r2SCAN run on SnB2TiS6 in R-3, rhombohedral finished: volume = 20 Å³ per atom
HSE06 run on Si4CGe3 in P3m1, trigonal finished: volume = 18 Å³ per atom
TM run on ZrTaRu2 intermetallic in Fm-3m, cubic finished: volume = 16 Å³ per atom
mBEEF run on yttrium scandium sulfide Y3ScS4 in Pm-3m, cubic finished: volume = 20 Å³ per atom
PET-OMat-S (machine-learned potential) run on ordered In0.5Ga0.5P in Cmmm, orthorhombic, under an applied pressure of 3 GPa finished: volume = 24 Å³ per atom
PET-OMAD-S (machine-learned potential) run on hexagonal diamond Si in P6_3/mmc, hexagonal, ε_biax = +1.5% in the (10-10) plane finished: volume = 20 Å³ per atom [measured: unstrained Si (Fd-3m): volume = 20.02 Å³/atom (diffraction)]
LDA run on ScPt2Sn intermetallic in P4/mmm, tetragonal finished: volume = 17 Å³ per atom [measured: ScPt2Sn (Fm-3m): volume = 17.28 Å³/atom (diffraction)]
r2SCAN+D3(BJ) run on Ca2Nb2O7 in C2/m finished: volume = 16 Å³ per atom [measured: Ca2Nb2O7 (Pna21): volume = 12.72 Å³/atom (diffraction)]
r2SCAN+SOC run on VMo3Cu4Al4 intermetallic in I4mm, tetragonal finished: volume = 14 Å³ per atom
PBEsol run on cadmium mercury zinc telluride Cd3HgZn2Te6 in Cm, monoclinic, ε_biax = +3% in the (100) plane finished: volume = 33 Å³ per atom
TM run on Hf5Cd in P4/mmm finished: volume = 21 Å³ per atom
r2SCAN run on B8P5Sb3 in Pm, monoclinic finished: volume = 14 Å³ per atom
r2SCAN+D3(BJ)-ATM run on pyrochlore Sc2Si2O7 finished: volume = 9 Å³ per atom [measured: Sc2Si2O7 (C2/m): volume = 11.47 Å³/atom (diffraction)]
HSE06 run on LaMnSbO6 in P312, trigonal finished: volume = 13 Å³ per atom
LDA run on ZrCuGaAl in Pmmm finished: volume = 15 Å³ per atom
mBEEF run on Na2TeO4 in I4/mmm, tetragonal finished: volume = 13 Å³ per atom [measured: Na2TeO4 (Pbcn): volume = 13.22 Å³/atom (diffraction)]